Benchmark for famatinite Cu3SbS4

Lattice constant a. In the lab it is 5.387 Å (powder, combined X-ray and neutron Rietveld refinement), 5.38 Å (famatinite) and 5.384 Å (famatinite, tetragonal). Calculations give 5.371 Å with DFT (r2SCAN) and 5.342 Å with DFT (PBEsol).